DFT results

Task: estimate the r²SCAN+D3(BJ) result for InB7P8 (space group Pmm2).
Answer: near-Fermi-level density of states (DOS, window half-width ≈ 0.4 eV) 0.084 states/eV per atom

Task: estimate the DFT-PBE result for hcp Cu (+3% isotropic strain within the (11-20) plane).
Answer: near-Fermi-level density of states (DOS, window half-width ≈ 0.2 eV) 0.328 states/eV per atom, average electron speed at the Fermi level 9.870 10⁵ m/s, E_strained − E_unstrained 15.06 meV per atom and average in-plane stress (tensile positive) 6.748 GPa

Task: estimate the HSEsol result for Ba2OsGaO6 (space group Fm-3m) (remark: not the ground state).
Answer: max. atomic spin moment ms 1.414 Bohr magnetons

Task: estimate the r²SCAN+D4 result for α-MgCl2 (space group R-3m) (remark: without LO-TO splitting).
Answer: highest optical phonon frequency at Γ 354 cm-1

Task: estimate the DFT-r2SCAN result for MnP-type FeAs (space group Pnma) (remark: doubtful).
Answer: near-Fermi-level density of states (DOS, window half-width ≈ 0.2 eV) 0.090 states/eV per atom

Q: What does MACE-MPA-0 (machine-learned potential) give for Y2Re4SiGeC2 (space group Amm2) (-1.2% biaxial strain in the (001) plane)?
A: The E_strained − E_unstrained is 3.466 meV per atom and the average in-plane stress (tensile positive) is -2.907 GPa.

Task: estimate the MACE-MPA-0+D3(BJ) (machine-learned potential) result for Na2Ba6BiAsO12 (space group R-3) (remark: without LO-TO splitting).
Answer: highest optical phonon frequency at Γ 572 cm-1

Task: estimate the r²SCAN+rVV10 result for MoAs (space group I4_1md).
Answer: near-Fermi-level density of states (DOS, window half-width ≈ 0.2 eV) 0.640 states/eV per atom and average electron speed at the Fermi level 3.694 10⁵ m/s

Task: estimate the PBE+U result for SrLaFe4O7 (space group C2).
Answer: max. atomic spin moment ms 3.950 Bohr magnetons

Task: estimate the DFT-r2SCAN result for ScVMnOs (space group F-43m) (remark: doubtful).
Answer: calculated energy band gap 0.0 eV

Task: estimate the PBE+U result for Sr3VCr2O9 (space group P6_3/mmc).
Answer: unit cell dimension a 5.539 Å and length of lattice vector c 13.65 Å

Task: estimate the MACE-MPA-0 (machine-learned potential) result for MoCoZn2 (space group P4/mmm) (shear strain of +4.5% between the [001] and [110] directions).
Answer: E_strained − E_unstrained 7.935 meV per atom and shearing stress (τ) 4.150 GPa

Q: What does SevenNet-l3i5 (machine-learned potential) give for TlAlH4 (space group C2/c)?
A: The Debye characteristic temperature from elastic data is 250.5 K.

Q: What does DFT-PBE give for PdNiSi2 (space group Pmc21) (-1% biaxial strain in the (100) plane)?
A: The unit cell dimension a is 3.438 Å, the b-axis lattice constant is 5.871 Å, the length of lattice vector c is 5.356 Å, the mass density is 6.796 g/cc, the mean distance to the closest neighbouring atom is 2.342 Å and the minimum first-shell coordination distance d_min of Pd is 2.408 Å.

Q: What does SCAN give for Ge5C3 (space group P-43m) (remark: doubtful)?
A: The G_Hill is 94.32 GPa, the Young's modulus E in the Hill approximation is 230.2 GPa, the C11 is 236.3 GPa, the C12 is 87.54 GPa, the C44 is 110.5 GPa and the νH is 0.220.

Task: estimate the rev-vdW-DF2+U result for VCuI2F (space group C2/m) (at 6 GPa).
Answer: magnetic moment 0.0 μB per atom

Task: estimate the DFT (LDA) result for PbCd3Se4 (space group R3m).
Answer: electron effective mass 0.20 m0

Task: estimate the DFT-PBE result for simple cubic Bi (space group Pm-3m) (0.5 GPa).
Answer: C44 5.06 GPa

Task: estimate the PBE+D3(BJ) result for MgBrI (space group P3m1) (+1.6% [11-20] uniaxial strain).
Answer: E_strained − E_unstrained 1.072 meV per atom and axial stress under uniaxial loading (tensile positive) 0.737 GPa

Q: What does DFT-PBEsol give for InCuO (space group P2/c) (+1.5% [100] uniaxial strain)?
A: The atomic volume is 17 Å3/atom.

Task: estimate the DFT-r2SCAN result for Cd3Pb5O8 (space group Imm2) (remark: doubtful: it includes the strain energy of another functional's geometry).
Answer: E_form -1.1 eV per atom

Task: estimate the DFT-r2SCAN result for Pt4Si3Ge (space group Pm) (-3% isotropic strain within the (001) plane).
Answer: near-Fermi-level density of states (DOS, window half-width ≈ 0.2 eV) 0.228 states/eV per atom, E_strained − E_unstrained 25.44 meV per atom and average in-plane stress (tensile positive) -8.943 GPa

Task: estimate the DFT-PBEsol result for bcc In.
Answer: atomic volume 25 Å3/atom
Measurements on In (I4/mmm) find a volume of 26.14 Å³/atom (diffraction).

Q: What does DFT-PBEsol give for BeCdZnSe3 (space group P3m1) (remark: without LO-TO splitting)?
A: The highest optical phonon frequency at Γ is 519 cm-1.

Task: estimate the DFT-PBEsol result for BaPbTi2O6 (space group P4/mmm).
Answer: atomic volume 12 Å3/atom

Task: estimate the MACE-MPA-0 (machine-learned potential) result for CaCd2P2 (space group P-3m1) (+0.8% [11-20] uniaxial strain).
Answer: E_strained − E_unstrained 0.371 meV per atom and axial stress under uniaxial loading (tensile positive) 0.644 GPa

Task: estimate the PBE+D3(BJ) result for CdSnO2 (space group P2_1/m) (6 GPa).
Answer: unit cell dimension a 4.990 Å, b-axis lattice constant 3.361 Å, length of lattice vector c 7.593 Å, mass density 6.933 g/cc, mean distance to the closest neighbouring atom 2.106 Å and minimum first-shell coordination distance d_min of Cd 2.223 Å

Task: estimate the DFT-PBE result for Fe2HfSi2 (space group Pbcm).
Answer: unit cell dimension a 7.431 Å, b-axis lattice constant 7.019 Å and length of lattice vector c 5.030 Å
In experiments on Fe2HfSi2 (Pbcm), a = 7.445, b = 7.054, c = 5.057 Å (orthorhombic HfFe2Si2 type, powder X-ray diffraction, on the paper's own axes).

Q: What does DFT-r2SCAN give for TaZrN2 (space group P3m1) (6 GPa)?
A: The near-Fermi-level density of states (DOS, window half-width ≈ 0.2 eV) is 0.684 states/eV per atom and the average electron speed at the Fermi level is 2.981 10⁵ m/s.

Q: What does MACE-MPA-0 (machine-learned potential) give for Sn4S2SeTe (space group I-4m2)?
A: The E_form is -0.4 eV per atom.

Task: estimate the RPBE result for C15 MgZn2 (space group Fd-3m) (started as R32) (remark: doubtful: it includes the strain energy of another functional's geometry).
Answer: energy per atom referenced to the P63/mmc structure 1.36 meV per atom

Task: estimate the DFT (LDA) result for V2S3Te (space group P3m1).
Answer: near-Fermi-level density of states (DOS, window half-width ≈ 0.4 eV) 0.759 states/eV per atom, spin polarization near EF -14.13 % and max. atomic spin moment ms 0.477 Bohr magnetons